Crystal & Symmetry & Method & Result & experiment \\
\hline
orthorhombic TlCeZnTe3 & Cmcm, No. 63 & r2SCAN+rVV10 shifted to the HSE06 gap & refractive index at long wavelengths 2.72; electronic permittivity 7.40; refractive index at 589 nm 2.95; birefringence at long wavelengths 0.103; birefringence at 589 nm 0.138; onset of direct absorption at 1 per μm 2.85 eV & - \\
LaTaO4 & Pbca & r2SCAN shifted to the HSE06 gap & refractive index at long wavelengths 2.10; electronic permittivity 4.40; refractive index at 589 nm 2.15; birefringence at long wavelengths 0.043; birefringence at 589 nm 0.050; Abbe number 32 & LaTaO4 (monoclinic P21/c): electronic permittivity = 4.63 (ceramic, 300 K, infrared reflectivity fit) \\